[QSGW with the vertex] beta-ClNZr: quasiparticle band gap from QSGW including vertex corrections = 3.34 eV, lowest direct QP bandgap (QSGW incl. vertex correction) = 3.72 eV; vs measured: band gap 2.5 eV, smallest direct gap 3.4 eV (at an unstated temperature, by optical absorption)
[r²SCAN] Cu2LaNi2Th (Imm2): mean atomic volume = 19.3 A^3/atom